First-principles data

Calculations on Co₂GaTi in Fm3̄m with revPBE+D3 yield a formation enthalpy of -0.61 eV/atom. As measured, Co2GaTi (Fm-3m) has a formation enthalpy of -216.8 kJ/mol (powder, 298 K, high-temperature direct synthesis calorimetry).